First-principles data

We ran r²SCAN+rVV10 on the (11-1) surface of CsTlGe2Te4 in P21/c and found that its surface energy is 0.29 J/m². We ran r²SCAN+rVV10 on monoclinic ordered FeSe<sub>1.5</sub>S<sub>0.5</sub> in P2<sub>1</sub> and found that its formation energy is -0.35 eV per atom. We ran HSE06 on tetragonal Pb<sub>2</sub>SnO<sub>6</sub> in P4<sub>2</sub>/mnm and found that its formation energy is -1.05 eV per atom. We ran r2SCAN on K4Mg3ZnAs4 in P-42m and found that its density is 3.17 g/cm³, its energy above competing phases is 10 meV/atom and its cohesive energy is 2.57 eV/atom. We ran r²SCAN+rVV10 on monoclinic ordered CaSn<sub>0.5</sub>Ge<sub>0.5</sub>Te<sub>2</sub> in Cm and found that its formation energy is -1.02 eV per atom. We ran HSE06 on tetragonal Au<sub>3</sub>PS<sub>4</sub> in I-42m and found that its calculated least direct gap is 0.99 eV, its density is 7.36 g/cm³ and its energy above competing phases is 204 meV/atom. When HfZrCl8 in P2 is calculated with HSE06, the calculated least direct gap is 4.92 eV and the calculated band gap with spin-orbit coupling is 4.87 eV. We ran r2SCAN on orthorhombic Mg<sub>2</sub>Ni in Cmcm and found that its formation energy is -0.02 eV per atom. In the lab, Mg2Ni (hexagonal, P6222) shows a formation enthalpy of -12.4 kcal/mol (298 K). We ran HSE06 on cubic Cd<sub>2</sub>Au<sub>2</sub>O<sub>7</sub> in Fd-3m and found that its formation energy is -0.18 eV per atom. When RaGeAs2 in C2/c is calculated with HSE06+D3, the calculated band gap is 1.23 eV. When orthorhombic Li<sub>2</sub>Sr<sub>3</sub>Ge<sub>3</sub> in Cmcm is calculated with r²SCAN+rVV10, the formation energy is -0.57 eV per atom. We ran AMSET (r²SCAN's bands fitted to HSE06's, with spin-orbit coupling) on cubic spinel zinc gallate (temperature: 300, bands: hse06, carriers: electrons, doping: 19) and found that its mobility of electrons at 300 K by AMSET is 304 cm²/(V s), its mobility of electrons at 300 K by AMSET along the second-best axis is 304 cm²/(V s), its share of polar phonons in the pure crystal's scattering of electrons at 300 K is 95 %, its rate at which polar phonons scatter electrons in the pure crystal at 300 K is 19.5 per ps, its mobility with 10¹⁹ electrons per cm³ at 300 K by AMSET is 161 cm²/(V s) and its conductivity with 10¹⁹ electrons per cm³ at 300 K by AMSET is 257 S/cm. As measured, it has an electron mobility of 107 cm²/(V s) (295 K, Hall mobility, van der Pauw Hall effect). When a (112)-oriented tetragonal ScSbO<sub>4</sub> surface in I-4m2 is calculated with r2SCAN, the surface energy is 1.36 J/m². We ran PBEsol on Ti2Nb5B in Cmcm and found that its density is 7.60 g/cm³, its energy above competing phases is 40 meV/atom and its states at Fermi level is 1.34 per eV per atom. We ran HSE06, with r²SCAN's spin-orbit correction on monoclinic MgSn<sub>2</sub>O<sub>5</sub> in Cc and found that its calculated band gap in the photodiode is 3.80 eV. When hexagonal TaWN<sub>2</sub> in P-6m2 is calculated with PBEsol, the formation energy is -0.78 eV per atom. When Mg2IrTcO6 in P21/c is calculated with r2SCAN, the calculated band gap is 0.00 eV. We ran r²SCAN+U on the (01-3) surface of Lu7BiMo4O24 in P1 (remark: may be polar) and found that its surface energy is 0.98 J/m². We ran HSE06 on hexagonal ordered InSe<sub>0.75</sub>S<sub>0.25</sub> in P6<sub>3</sub>mc and found that its calculated least direct gap is 1.28 eV. We ran r2SCAN on LiTiO2 in Fd-3m and found that its ratio of the second-greatest to the greatest of the three principal plasma energies is 1, its share of sunlight that a flat surface absorbs is 60 %, its transmittance of daylight through a film 10 nm thick is 95 %, its plasmonic quality −ε1/ε2 at 633 nm is 1.15, its reflectance at 633 nm is 51 % and its mean ε2 of the transitions between bands from 800 to 2500 nm is 16.8. When tetragonal CsBa<sub>2</sub>Pd<sub>2</sub>Si<sub>15</sub> in I4<sub>1</sub>md (nonmagnetic calculation) is calculated with r2SCAN, the formation energy is -0.21 eV per atom. When orthorhombic La<sub>5</sub>GaTi<sub>4</sub>O<sub>17</sub> in Pnnm is calculated with r2SCAN, the electronic permittivity by r2SCAN is 5.16. When monoclinic AgMg<sub>2</sub>InS<sub>4</sub> in Cm is calculated with r2SCAN, the density is 3.52 g/cm³, the energy above competing phases is 37 meV/atom and the cohesive energy is 3.65 eV/atom. When triclinic NbWReS<sub>6</sub> in P1 is calculated with HSE06+D3, the calculated least direct gap is 1.36 eV, the density is 7.16 g/cm³ and the energy above competing phases is -14 meV/atom. When rhombohedral SiS<sub>2</sub>F<sub>12</sub> in R-3 is calculated with HSE06, the calculated least direct gap is 7.44 eV. We ran r²SCAN+D4 on 2H-molybdenum diselenide in P6<sub>3</sub>/mmc and found that its density is 6.76 g/cm³ and its energy above competing phases is -235 meV/atom. Experiment gives it a density of 6.9 g/cm³ (2H). When the (010) surface of NaCa3Gd4Ti3Ta4NbO28 in P1 is calculated with r2SCAN, the surface energy is 0.56 J/m². We ran r2SCAN on Li2Pd3 in R-3m and found that its magnetic moment is 0.00 μB per atom. When tetragonal ordered Cd<sub>0.5</sub>Zn<sub>0.5</sub>Sb<sub>2</sub> in P4<sub>1</sub> (temperature: 600, bands: hse06, doping: 19) is calculated with r²SCAN's bands fitted to HSE06's (with spin-orbit coupling), the band gap of the bands used, in HSE06 with spin-orbit coupling, negative for an overlap is 1.13 eV. We ran r2SCAN on tetragonal CuGaSnTe<sub>4</sub> in I-4 (temperature: 300) and found that its lattice thermal conductivity along c at 300 K by the Boltzmann equation in r2SCAN is 4.35 W/(m K). We ran r²SCAN+rVV10 on orthorhombic Tl<sub>4</sub>BaSe<sub>7</sub> in Pmn2<sub>1</sub> and found that its bulk modulus is 24 GPa. We ran r2SCAN on trigonal barium digermanide in P-3m1 and found that its calculated band gap is 0.00 eV. As measured, BaGe2 (orthorhombic, Pnma) has a band gap of 1.0 eV.